First-principles data

| formula | space group | case | method | remark | result | experiment |
|---|---|---|---|---|---|---|
| HfSnSi2O8 | P2 | +2% biaxial strain in the (010) plane, other dimensions held | r2SCAN meta-GGA | doubtful | harmonic average of the effective mass of holes over crystal directions 2.636 m0 | - |
| Pt1 Si2 Ti1 | Pmn2$_1$ | - | DFT (PBEsol) | - | mean atomic volume 14.1 Å³/atom | - |
| NbNiSi4 | R-3m | - | PET-OMat-S (machine-learned potential) | - | bulk modulus B 139 GPa | - |
| Co3 Cu5 | P$\bar{6}$m2 | - | SevenNet-0 (machine-learned potential) | - | E$_{form}$ 0.35 eV/atom | - |
| Fe1 H2 Mn1 O4 | Pmc2$_1$ | -0.5% uniaxial strain along [010] | r2SCAN meta-GGA | - | lattice constant a 3.053 Å; lattice constant b 4.514 Å; cell length c 9.764 Å; D$_{calc}$ 4.364 g cm⁻³; mean NN distance 1.394 Å; d$_{min}$(H–first shell) 0.991 Å | - |
| BaCu2O2 | I41/amd | -4.5% biaxial strain in the (100) plane, other dimensions held | DFT (PBE) | - | harmonic average of the effective mass of holes over crystal directions 0.708 m0; strain energy E$_s$ 50.74 meV per atom | - |
| Al9 Co2 | P2$_1$/c | on the lattice of Ir2Al9 | PW91 | - | DOS near E$_F$ (about ±0.4 eV) 0.298 states/eV per atom | - |
| Mg1 O2 Zn1 | P3m1 | +1% biaxial strain in the (0001) plane | WC | - | mean atomic volume 11.9 Å³/atom | - |
| cubic perovskite PTO | - | - | DFT (PBE) | - | mean atomic volume 12.6 Å³/atom | PbTiO3 (P4mm): volume = 12.66 Å³/atom (90 K, diffraction) |
| O4 Pb1 Sn3 | - | free-standing 2D crystal, +0.8% uniaxial strain in its plane, at right angles to a shortest lattice vector | DFT (PBEsol) | doubtful | valence band maximum below the vacuum level 5.44 eV | - |
| La1 Lu2 O6 Y1 | P4/mmm | - | MS2 | - | electron effective mass 0.64 m0 | - |
| Pd2 S1 Se1 Te2 | P3m1 | P3m1 order with 50% unlike pairs | DFT (PBE) | - | DOS near E$_F$ (about ±0.4 eV) 0.415 states/eV per atom | - |
| Al1 B1 Ga2 N4 | Pmm2 | - | r2SCAN+D3(BJ) | - | E$_{form}$ -0.42 eV/atom | - |
| zirconium germanate | Cmmm | - | DFT (PBE) | - | polycrystalline transverse sound velocity 4.314 km/s; elastic Debye temperature θ$_D$ 634.4 K | - |
| WMoTe4 | P-6m2 | - | r2SCAN+rVV10 | - | stiffness matrix element C33 44.25 GPa; stiffness matrix element C44 18.95 GPa; isotropic Poisson ratio (VRH) 0.193 | - |
| NbN | I41md | - | DFT (PBEsol) | doubtful: the gap is so narrow that the bands may be inverted | harmonic average of the effective mass of holes over crystal directions 0.849 m0 | - |
| C1 Ge2 Si1 | P3m1 | at 12 GPa | PET-OMat-S (machine-learned potential) | - | mean atomic volume 16.1 Å³/atom | - |
| Ge1 Ni3 Pd1 Si3 | Pm | - | MS2 | doubtful: it includes the strain energy of another functional's geometry | E$_{form}$ -0.35 eV/atom | - |
| L12 TiRh$_3$ | - | - | RPBE | - | DOS near E$_F$ (about ±0.2 eV) 0.962 states/eV per atom; Fermi-surface average of v$_F$ 3.856 10⁵ m/s | - |
| Fe10 Nd1 W2 | Immm | - | DFT (PBE) | - | lattice constant a 4.698 Å; lattice constant b 8.609 Å; cell length c 8.719 Å | - |
| N3 Ti2 Zr1 | Cmmm | - | MS2 | - | calculated VBM–CBM gap 0.00 eV | - |
| Ti3GeO8 | P3m1 | +1% biaxial strain in the (11-20) plane | rigid-ion Morse (force field) | - | mean atomic volume 22.8 Å³/atom | - |
| CuGaPCl | R3m | +4.5% uniaxial strain along [0001] | HSE06 hybrid DFT | - | calculated lowest direct bandgap 2.335 eV | - |
| N2 Ta1 Ti1 | P$\bar{6}$m2 | - | DFT-LDA | doubtful: it includes the strain energy of another functional's geometry | total energy with respect to the Imm2 configuration with 62% unlike-atom pairs -7.392 meV per atom | - |
| cadmium(II) fluoride | P4$_2$/mnm | -1.2% biaxial strain in the (001) plane | DFT (PBE) | - | mean atomic volume 15.8 Å³/atom | unstrained CdF2 (Fm-3m): volume = 13.03 Å³/atom (diffraction) |
| Mo1 S2 Te2 W1 | - | free-standing 2D crystal | DFT-LDA | doubtful | conduction band minimum below the vacuum level 3.53 eV | - |
| C3 Hf8 N3 | Cm | Cm order with 67% unlike pairs | r2SCAN meta-GGA | - | D$_{calc}$ 13.10 g cm⁻³; mean NN distance 2.238 Å; lattice constant a 10.30 Å; lattice constant b 4.540 Å; cell length c 9.093 Å; lattice parameter β (conventional cell) 116.2 degrees | - |
| ScInO3 | R-3c | - | DFT (PBE) | - | wavenumber of the lowest-lying optical phonon at the Brillouin zone centre (negative if imaginary) -143.2 1/cm | - |
| Ge1 Mg2 O6 Sn1 | Cc | - | SevenNet-l3i5+D3(BJ) (machine-learned potential) | - | mean atomic volume 12.9 Å³/atom | - |
| Ge2 O12 Si1 Zr3 | P2 | - | DFT (PBE) | - | E$_{form}$ -2.60 eV/atom | - |
| alpha-boron trioxide | P3$_1$21 | - | PET-OMAD-S (machine-learned potential) | - | mean atomic volume 9.1 Å³/atom | volume = 9.05 Å³/atom (diffraction) |
| Pb1 S1 Se1 Zn1 | R3m | - | vdW-DF-cx | doubtful | harmonic average of the effective mass of holes over crystal directions 0.663 m0 | - |